Simulation summary

aluminum nitride (AlN) in Pbam, No. 55 by HSE06 hybrid DFT -> calculated minimum direct band gap 5.39 eV [measured: AlN (F-43m): smallest direct gap 5.93 eV (film, spectroscopic ellipsometry)]
PdSn4Te4 in P-43m, (310) surface by r²SCAN+rVV10 -> surface energy γ 0.33 J/m²